| Compound | Symmetry | Case | Method | Remark | Result | experimental value |
|---|---|---|---|---|---|---|
| BaK2O4Pt | No. 119 | - | MACE-MPA-0 (machine-learned potential) | - | bulk modulus B 47 GPa | - |
| HgO2Zn | No. 15 | -1.5% biaxial strain in the (001) plane | DFT-PBEsol | - | elastic strain energy 2.207 meV/atom; average in-plane normal stress (+ tensile, − compressive) -1.702 GPa | - |
| BrCsF2 | No. 58 | at 8 GPa | DD-r²SCANH | - | calculated minimum direct energy gap 6.965 eV | - |
| Ti2GaAl3 | Cmmm | - | PET-OMat-S (machine-learned potential) | - | Hill-averaged shear modulus G_H 70.85 GPa; Young's modulus E in the Hill approximation 172.9 GPa; Hill-averaged Poisson ratio 0.220; polycrystalline longitudinal sound velocity 6.779 km/s; aggregate shear-wave velocity V_S 4.062 km/s; Debye temperature from elastic constants 532.3 K | - |
| CuNiZr | No. 107 | - | DFT-HSE06 | - | calculated band-gap energy 0.00 eV | - |
| lanthanum orthoantimonate | No. 15 | - | DFT (LDA) | - | calculated minimum direct energy gap 2.408 eV | - |
| AlBiGaP | No. 9 | - | DFT-HSE06 | - | formation energy -0.27 eV/atom | - |
| AsBaO6Rh | No. 149 | - | HISS | - | largest atomic spin magnetic moment 1.099 μ_B | - |
| stannite copper cadmium tin sulphide | No. 121 | - | DFT-r2SCAN | - | calculated band-gap energy 0.29 eV | band gap 1.38 eV |
| Cd3Mg2S5 | No. 160 | at 0.5 GPa | r²SCAN+D4 | - | calculated minimum direct energy gap 2.174 eV | - |
| HfNi2P2 | No. 164 | - | DFT-PBEsol | doubtful: the average over energy may be far from the value at the Fermi level itself, and can even change the other way | DOS within ~0.2 eV of E_F 0.730 states/eV per atom | - |
| SrCa3Sn2O8 | Pm | - | DFT-PBEsol | doubtful | orientationally averaged effective hole mass (harmonic average) 2.365 mₑ | - |